[r²SCAN+rVV10] KPtGe₃ [#107]: net spin moment = 0.0 μB/atom
[hybrid DFT (HSE06)] Cs₃LuAs₂ [#71]: theoretical energy band gap = 0.7 eV
[DFT (r2SCAN)] RbSiHS [#11]: theoretical energy band gap = 1.4 eV
[VASP (PBEsol, Makov-Payne)] fourfold-coordinated vacancy adjacent to Nb and Mg in HfO₂ at Δμ(O) = −4 eV: thermal trap depth of the first electron = 1.52 eV, correlation energy U of the defect center = 0.496 eV
[DFT (r2SCAN)] ZrBe₂ [#191]: mass density = 4.43 g/cm³, formation energy ΔE_cp relative to the most competing phases = 23 meV atom⁻¹, cohesive energy (E_coh) = 4.62 eV/atom, D(E_F) = 0.56 per eV per atom [measured: density = 4.429 g/cm³ (X-ray density)]
[VASP (PBEsol with hybrid band edges)] ZnSe with 10^18 lithium dopant atoms per cubic centimetre, synthesized at 600 °C with the anion share set to 1: log10 hole carrier concentration (cm-3) = 15.42, common logarithm of the compensating charge per cubic centimetre = 17.68, chemical-potential supersaturation = -0.252 eV
[DFT (r2SCAN)] TiAs2O7 [C2]: mass density = 4.06 g/cm³, formation energy ΔE_cp relative to the most competing phases = 6 meV atom⁻¹, cohesive energy (E_coh) = 4.92 eV/atom
[PET-MAD] ScIrSb [#216], (111) facet: MLIP molecular adsorption energy of CH₄ (MLIP-relaxed structures) = -0.46 eV, machine-learned force field (MLFF) energy of side-by-side CH₄ dissociation products at MLFF-optimized geometries = -0.55 eV
[r²SCAN with independent particles and G0W0's gap, at long wavelengths] GaAlSiO5 [P-1], gap: G0W0, wavelength: 589, thickness: 500: static refractive index in the independent-particle approximation = 1.68, zero-frequency birefringence at the independent-particle level = 0.025
[r²SCAN+rVV10] FeB-type YPt [Pnma], (100) surface: E_surf = 1.6 J/m²
[DFT (r2SCAN)] RaPtSi [#198]: ΔE_f = -1.0 eV/atom
[DFT-PBE] CuZnTe₂ [#122]: mass density = 5.80 g/cm³, formation energy ΔE_cp relative to the most competing phases = 50 meV atom⁻¹, cohesive energy (E_coh) = 2.58 eV/atom, D(E_F) = 0.69 per eV per atom
[r²SCAN+rVV10] Ti₃Pt [#223], (110) facet: electron work function = 3.9 eV
[DFT (r2SCAN)] LiSr₂Pt [#225]: mass density = 5.77 g/cm³, formation energy ΔE_cp relative to the most competing phases = 133 meV atom⁻¹, cohesive energy (E_coh) = 3.12 eV/atom, D(E_F) = 0.73 per eV per atom
[DFT (r2SCAN)] NaScHfO₄ [#62]: electronic dielectric permittivity ε_el (r2SCAN meta-GGA) = 3.83
[DFT-PBE] SrCu₂ [#191]: ΔE_f = -0.1 eV/atom
[DFT (r2SCAN)] Li2PdO3 [C2/m], (131) surface: ionization energy = 5.4 eV
[the study of a defect (r²SCAN, against HSE06's band edges)] Cu₂Zn₂O₃ [#5], nitrogen-on-oxygen substitution: mid-gap defect formation energy in the most favourable chemical-potential limit = 2.47 eV, peak position of the acceptor luminescence band = 0.77 eV, classical barrier for nonradiative carrier capture = 0.30 eV
[hybrid DFT (HSE06)] Re₃Se₄Br [#14]: theoretical energy band gap = 2.1 eV
[r²SCAN+D4] tetragonal CuI: theoretical smallest direct bandgap minus fundamental bandgap of an isolated layer = 0.00 eV, IP of the freestanding monolayer = 4.90 eV, vacuum-level shift from one side of a freestanding layer to the other = 0.00 eV, theoretical bulk-to-monolayer band-gap widening = 0.56 eV, 2D magnetization M_2D of a freestanding layer = 0 μB per nm²
[r²SCAN+U, scaled to measurement] Rb₂ZnSi₂O₆ [#20]: E_em(Mn²⁺) from r²SCAN+U = 2.40 eV
[r²SCAN+rVV10] CuReO₄ [#82]: formation energy ΔE_cp relative to the most competing phases = 96 meV atom⁻¹
[DFT (r2SCAN)] B2 IrAl: net spin moment = 0.0 μB/atom
[DFT (r2SCAN)] Cs4Rb6Cd2O7 [P-1]: mass density = 4.36 g/cm³, formation energy ΔE_cp relative to the most competing phases = 31 meV atom⁻¹, cohesive energy (E_coh) = 2.70 eV/atom
[HSE06 defect energies with PBEsol corrections in mass action] hexagonal 4H-SiC with Al at a doping level of 10^17.1 cm⁻³ (growth conditions: 1900 °C, anion share 1): log10 hole carrier concentration (cm-3) = 16.45, common logarithm of the compensating charge per cubic centimetre = 12.64, log10 of the solid solubility limit in atoms/cm³ = 19.95, chemical-potential supersaturation = -1.91 eV
[DD-r²SCANH] B₄O₅S [#2]: difference between the lowest direct and fundamental band gaps (E_dir − E_g) in DD-r2SCANH = 0.18 eV
[r²SCAN+rVV10] CsCaAs [#194]: mass density = 3.48 g/cm³, formation energy ΔE_cp relative to the most competing phases = 250 meV atom⁻¹, cohesive energy (E_coh) = 2.85 eV/atom
[r²SCAN+rVV10] Rh₃TlB₂ [#160]: net spin moment = 0.0 μB/atom
[r²SCAN+rVV10] chalcopyrite MgSnAs₂: mass density = 4.44 g/cm³, formation energy ΔE_cp relative to the most competing phases = -27 meV atom⁻¹, cohesive energy (E_coh) = 3.25 eV/atom
[r²SCAN+rVV10] TlSbO2 [C2/c]: mass density = 7.47 g/cm³, formation energy ΔE_cp relative to the most competing phases = -14 meV atom⁻¹, cohesive energy (E_coh) = 3.93 eV/atom
[DFT (r2SCAN)] NbCo₂B [#63]: net spin moment = 0.0 μB/atom
[r²SCAN+rVV10] GeS₂ [#137]: volume per atom = 22 Å³ per atom [measured: GeS2 (I-42d): volume = 22.88 Å³/atom (diffraction)]